We ran HSEsol on CeIn3 [Pm-3m] and found that its spin moment of Ce is 1.00 μB. In the lab, it shows an ordered moment of 0.65 μB (AuCu3 type, for Ce).
When α-Sn is calculated with DFT-PBE, the elastic constant C33 is 55.2 GPa, the elastic constant C44 is 26.1 GPa and the elastic constant C66 is 26.1 GPa. Measurements on it find a C44 of 36.2 GPa (gray tin, 300 K).
We ran CAM-B3LYP on cubic Cl3CsPb (on the r2SCAN+rVV10 structure) and found that its calculated band gap is 5.18 eV.
We ran HSEsol on BaF4Mg [Cmc2_1] and found that its lattice constant a is 4.072 Å, its lattice constant b is 14.458 Å and its lattice constant c is 5.796 Å. Experimentally, BaF4Mg (Cmc21) has a = 4.127, b = 14.514, c = 5.82 Å (250 K, diffraction, on the paper's own axes).
When B4C [Cm] (on the r2SCAN structure) is calculated with QSGW, the calculated band gap is 4.35 eV. Measurements on B4C (R-3m) find a band gap of 2.09 eV (optical measurements).
When RbSb [P2_12_12_1] (on the r2SCAN+rVV10 structure) is calculated with hybrid DFT (HSE06), the calculated least direct gap is 1.13 eV. Experiment gives it a band gap of 0.88 eV.
When Fe5O12Y3 [Ia-3d] is calculated with HSE06+D3, the bulk modulus is 173 GPa. As measured, Fe5O12Y3 (Ia-3d) has a bulk modulus of 163.97 GPa (garnet, cubic, 293 K, adiabatic, from single-crystal elastic constants, ultrasonic pulse).
When CoF3Rb [Pm-3m] is calculated with BLYP, the volume is 15.0 Å³/atom.
When rhombohedral Br6Cs4Pb is calculated with r2SCAN0, the highest phonon at Γ with LO-TO splitting is 128 cm⁻¹.
When EuBiW2O9 [Pnma] is calculated with r2SCANh, the calculated band gap is 1.77 eV.
We ran B3LYP on MgNi3C [Pm-3m] and found that its lattice constant a is 3.819 Å. In the lab, it shows a = 3.806 Å (cubic antiperovskite, powder).
When Ag2BaS4Sn [I222] (on the r2SCAN structure) is calculated with hybrid DFT (HSE06), the calculated least direct gap is 1.94 eV.
When C14 YOs2 [P63/mmc] is calculated with vdW-DF3-opt2, the energy of formation is -0.32 eV/atom. As measured, YOs2 (P63/mmc) has a formation enthalpy of -74.4 kJ/mol (powder, direct synthesis calorimetry at 1473 K).
We ran revPBE+D3 on InO4V [Cmcm] and found that its elastic constant C33 is 137 GPa, its elastic constant C44 is 43.4 GPa and its elastic constant C66 is 33.8 GPa.
We ran BLYP on monoclinic LaO4V and found that its energy of formation is -3.19 eV/atom.
When CrF2 [P21/c] is calculated with revTPSS, the lattice constant a is 3.622 Å, the lattice constant b is 4.675 Å, the lattice constant c is 5.510 Å and the cell angle β is 120.86 degrees. In the lab, it shows a = 3.505 Å (diffraction cell quoted from ICSD 31827, on the paper's own axes).
We ran HSEsol on S3TaTl [Pnma] and found that its energy of formation is -0.90 eV/atom.
When GeTe4Zr [Cmc2_1] is calculated with hybrid DFT (HSE06), the calculated least direct gap is 1.04 eV.
When beryl (Al2Be3O18Si6) is calculated with revPBE (remark: of the electrons alone, at long wavelengths), the refractive index is 1.59 and the birefringence is 0.00480. Measurements on Al2Be3O18Si6 (P6/mcc) find a refractive index of 1.57 (beryl, at 589 nm, single value listed) and a size of the birefringence of 0.006 (beryl, at 589 nm, uniaxial negative).
We ran rev-vdW-DF2 on B2 BrCs and found that its elastic constant C33 is 31.6 GPa, its elastic constant C44 is 9.6 GPa and its elastic constant C66 is 9.6 GPa. In the lab, it shows a C44 of 9.99 GPa (single crystal, 4.2 K).
We ran hybrid DFT (HSE06) on corundum-type Mg4Ta2O9 [P-3c1] (on the r2SCAN structure) and found that its calculated band gap is 5.96 eV.
We ran vdW-DF3-opt2 on Bi4GeTe7 [P-3m1] and found that its energy of formation is -0.20 eV/atom. In experiments on it, the formation enthalpy is -191 kJ/mol, or -0.165 eV/atom (quantitative DTA).
We ran PBE0 on B3 AlP and found that its lattice constant a is 5.476 Å. Experiment gives AlP (F-43m) a = 5.451 Å (sphalerite, 298 K).
When La2MgO6Ti [P2_1/c] is calculated with HSEsol, the calculated band gap is 5.01 eV.